Formula & Space group & Functional & Remark & Result & measured \\
\hline
V2ReOs & Fm-3m & DFT (r2SCAN) & - & largest atom-resolved magnetic moment 0.40 Bohr magnetons; magnetization 0.12 T; abs((N_↑ − N_↓)/(N_↑ + N_↓)) at E_F 51 %; min(E_non-FM) − E_FM 5 meV per magnetic atom & - \\
triclinic Li2CuW2O8 & P-1 & r²SCAN+U & - & largest atom-resolved magnetic moment 0.73 Bohr magnetons; magnetization 0.00 T; min(E_non-FM) − E_FM -1 meV per magnetic atom & ordered moment 0.65 μB (for Cu, at 1.5 K, by neutron diffraction, on a polycrystal) \\
triclinic Y6Bi17PtO36 & P1 & DFT (r2SCAN) & the magnetic order is undecided & largest atom-resolved magnetic moment 0.34 Bohr magnetons; magnetization 0.01 T; min(E_non-FM) − E_FM 0.0 meV per magnetic atom & - \\
hexagonal Ta2Mn3Ru & P63/mmc & DFT (r2SCAN) & - & largest atom-resolved magnetic moment 2.60 Bohr magnetons; magnetization 0.00 T; abs((N_↑ − N_↓)/(N_↑ + N_↓)) at E_F 0.00 %; min(E_non-FM) − E_FM -90 meV per magnetic atom & - \\